Computed values

LuMg2TaO6 (R3) | HSE06 | magnetic moment 0.00 μB/atom
monoclinic RbAuBr₂Cl (C2/m) | an independent-particle absorption spectrum (r2SCAN+rVV10, shifted to HSE06's gap) | theoretical maximum solar cell efficiency for a film 50 nm thick 19.4 % | birefringence at 589 nm 0.744 | refractive index at 589 nm 1.43 | computed optical absorption edge minus bandgap 0.09 eV
ilmenite-type LiAsO₃ | r2SCAN | shear modulus of elasticity 53 GPa | elastic modulus 137 GPa
hexagonal TlSbTe₂ (P6₃/mmc) | r2SCAN | E_form -0.23 eV atom⁻¹
SbSeI (P3m1) | r2SCAN+rVV10 | average volume per atom 32.8 Å3/atom; vs experiment: SbSeI (Pnma): volume = 31.15 Å³/atom (diffraction)
orthorhombic AgGaTe₂ (Pmc2₁) | HSE06 | magnetic moment 0.00 μB/atom
double perovskite Ca₃WO₆ | HSE06 | static relative permittivity 26.5; vs experiment: static permittivity = 15.3 (polycrystal, microwave dielectric measurement)
double perovskite Sr₂LuBiO₆ | HSE06 | computed band gap 3.60 eV
LiCoAl5 (P4/mmm) | r2SCAN | density 3.14 g/cm^3 | energy above the convex hull of competing phases 24 meV/atom | energy of cohesion 3.72 eV atom⁻¹ | Fermi-level density of states 0.26 per eV per atom
cubic MnFe₂As (Fm3̄m) | r2SCAN | largest atom-resolved magnetic moment 3.01 Bohr magnetons | spontaneous magnetization 0.00 T | unsigned degree of spin polarisation at EF 0.0 % | magnetic energy difference ΔE = E_other − EFM (lowest-energy other order) -35.3 meV per magnetic atom
rhombohedral ScHfN₂ (R3̄m) | r2SCAN | lowest of the three principal plasma energies 6.77 eV | fraction of incident solar radiation absorbed by a flat surface 24 % | plasmonic quality factor −ε1/ε2 at 633 nm 6.94 | spectral reflectance at 633 nm 90 % | daylight transmittance at a film thickness of 10 nm 90 % | variation of reflectance R with polarisation at 633 nm 2 points
triclinic (NO₂)AgF₄ (P1̄) | r2SCAN+rVV10 | E_form -0.88 eV atom⁻¹
triclinic HgPSeS₂ (P1̄) | r2SCAN | electron effective mass m* 0.48 m0
tetragonal Sr₄Ti₅P₂O₉ (P4/mbm), wavelength: 555, thickness: 200 | r2SCAN, from the optical spectrum | Drude plasma frequency 2.39 eV
cubic LiSrHg₂ (Fm3̄m) | r2SCAN | E_form -0.41 eV atom⁻¹
orthorhombic ordered Hf₀.₅Zr₀.₅ (Pnma) | r2SCAN | average volume per atom 22.9 Å3/atom
Sr2PtH4 (I4/mmm) | PBEsol | average volume per atom 15.5 Å3/atom
rhombohedral Be₂Zn₂P₃ (R3̄m) | r2SCAN | minimum over directions of the r2SCAN phonon-limited resistivity ρ at 300 K 20.29 uOhm cm | ratio of the largest to the smallest principal resistivity calculated with r2SCAN 12.77 | electrical resistivity due to phonon scattering at 77 K, calculated with Ziman's formula and the r2SCAN functional 3.35 uOhm cm | temperature coefficient of the phonon-limited resistivity at 300 K 0.42 % per K | τ_Drude (300 K, r2SCAN) 12.3 fs | ħω_p (r²SCAN) 3.69 eV
C15 LaRh₂ (Fd3̄m) | r2SCAN | ħω_p (r²SCAN) 3.66 eV | 300 K resistivity of 8-nm-wide square nanowires calculated with the r²SCAN functional 52.5 uOhm cm | electrical resistivity due to phonon scattering at 77 K, calculated with Ziman's formula and the r2SCAN functional 5.30 uOhm cm | temperature coefficient of the phonon-limited resistivity at 300 K in r2SCAN 0.349 % per K | τ_Drude (300 K, r2SCAN) 13.2 fs | ratio of the largest to the smallest principal resistivity calculated with r2SCAN 1
rhombohedral Bi₃SbTe₂Se₄ (R3m) | r2SCAN+rVV10 | computed band gap 0.82 eV
hexagonal Sr₃Pt₂Bi₂I (P6₃/mmc) | r2SCAN+rVV10 | density 7.98 g/cm^3 | energy above the convex hull of competing phases 32 meV/atom | energy of cohesion 4.18 eV atom⁻¹ | Fermi-level density of states 0.39 per eV per atom
hexagonal CaGa₂P₂ (P6₃/mmc) | r2SCAN+rVV10 | frequency of the lowest Γ-point optical mode 60 cm-1 | top of the phonon spectrum at Γ with the LO–TO correction applied 366 cm-1
triclinic BaP₂O₆ (P1) | DD-RSH-CAM with spin-orbit coupling | computed band gap 10.02 eV
cubic Th₄GeAs₃ (Pm3̄m) | r2SCAN | minimum over directions of the r2SCAN phonon-limited resistivity ρ at 300 K 18.46 uOhm cm | ratio of the largest to the smallest principal resistivity calculated with r2SCAN 1 | electrical resistivity due to phonon scattering at 77 K, calculated with Ziman's formula and the r2SCAN functional 3.37 uOhm cm | temperature coefficient of the phonon-limited resistivity at 300 K in r2SCAN 0.352 % per K | τ_Drude (300 K, r2SCAN) 13.7 fs | ħω_p (r²SCAN) 4.39 eV